Computed values

Within MACE-MPA-0 (machine-learned potential), 4H-Ag (space group P6_3/mmc) (+1% uniaxial strain along [11-20]) is found to have a strain energy of 0.381 meV atom⁻¹ and a uniaxial normal stress (compression negative) of 0.652 GPa.
Within GAM, Cd5FeZr6 (space group Immm) is found to have a calculated band gap of 0.00 eV.
MoTe2F (space group R-3m) was studied in GGA-PBEsol, where its average volume per atom equals 22.2 Å3/atom.
NiFe2B (space group I-4) (+3% uniaxial strain along [100]) was studied in PET-OMat-S (machine-learned potential), where its strain energy equals 2.568 meV atom⁻¹ and its uniaxial normal stress (compression negative) equals 2.595 GPa.
Sn2HfSSe5 (space group P3m1) (+0.75% uniaxial strain along [1-100]) was studied in rev-vdW-DF2, where its calculated direct band gap equals 0.773 eV.
Ti3Ru (space group Fm-3m) was studied in GGA-PBEsol, where its magnetization M equals 0.00 μ_B/atom.
CdPb4Se3Te2 (space group R-3m) was studied in PET-OMat-S (machine-learned potential), where its average volume per atom equals 30.7 Å3/atom.
Within HSE06+D3, GeClF3 (space group Cmc2_1) (at 4 GPa) is found to have a calculated band gap of 6.21 eV.
Xe (space group Im-3m) (at 1.5 GPa) was studied in TPSSh, where its calculated band gap equals 7.46 eV. As measured, Xe (Fm-3m) at ambient pressure has a band gap of 9.28 eV (experimental value quoted from Haensel et al.).
CuAg (space group P4/mmm) (+2% uniaxial strain along [100]) was studied in MN12-SX, where its electronic DOS in a window of about ±0.2 eV centered on the Fermi energy equals 0.231 states/eV per atom and its mean carrier speed at the Fermi energy equals 15.13 10⁵ m/s.
In2AlGa3Cd2 (space group C2/m) was studied in HSE06 hybrid DFT, where its average volume per atom equals 21.5 Å3/atom.
IrCoV2Si2 (space group P-4m2) (on the lattice of Nb2CoIrSi2) was studied in HSE06 hybrid DFT, where its calculated band gap equals 1.38 eV.